## β-Si3N4, started as P63/m
GGA-PBEsol results
remark: without LO-TO splitting
highest phonon wavenumber at q = 0 (without LO–TO splitting): 1040 1/cm
measured: highest zone-centre phonon = 1047 cm⁻¹ (Raman)